First-principles data

[PBEsol0] Fe2 K6 O5 (#8): total magnetic moment per atom = 0.00 μB/atom
[PBEsol] Co2 Fe1 Ga1 (#123): total magnetic moment per atom = 1.21 μB/atom; vs lab value: Co2 Fe1 Ga1 (Fm-3m): net moment = 1.26 μB/atom
[PBEsol] In3 Ni2 Ti3 (#189): total magnetic moment per atom = 0.04 μB/atom
[HISS] Ti3Pd2PtIn3 (P-62m), +3.6% uniaxial strain along [0001], other dimensions held: total magnetic moment per atom = 0.41 μB/atom
[PBEsol] Co2 Fe1 Ga4 (#139), biaxial ε∥ = -2.4%, (001) plane: total magnetic moment per atom = 0.00 μB/atom
[PBEsol] Ag1 Co2 Cu2 (#166): total magnetic moment per atom = 0.63 μB/atom
[SCAN0] Cr2 Ni1 O6 Ti1 (#146): total magnetic moment per atom = 0.40 μB/atom
[TPSS] Co3 Ga2 Mn1 (#164): total magnetic moment per atom = 0.77 μB/atom
[r2SCAN] ScFeCo (Imma): total magnetic moment per atom = 1.02 μB/atom
[PBEsol+SOC] CsCl-type MnRh: total magnetic moment per atom = 2.04 μB/atom
[LDA+U] TlMnF3 (Pm-3m): total magnetic moment per atom = 0.00 μB/atom
[PBEsol] Ba3 O9 Rh2 Sr1 (#164): total magnetic moment per atom = 0.27 μB/atom
[PBEsol] L12 Ni3Fe, biaxial ε∥ = +4.5%, (111) plane: total magnetic moment per atom = 1.20 μB/atom; vs lab value: unstrained Fe0.25Ni0.75 (Pm-3m): saturation moment per atom = 1.22 μB (single crystal, 300 K, atomically ordered, volume magnetization)
[MS-PBEl] Mo1 Nb2 O6 Ti1 (#146): total magnetic moment per atom = 0.20 μB/atom
[HSE06] Ca2 O4 V1 (#55), ferromagnetic (010) sheets with alternating magnetization: total magnetic moment per atom = 0.00 μB/atom
[PBEsol] Co10 Cu1 Ru1 (#8): total magnetic moment per atom = 1.25 μB/atom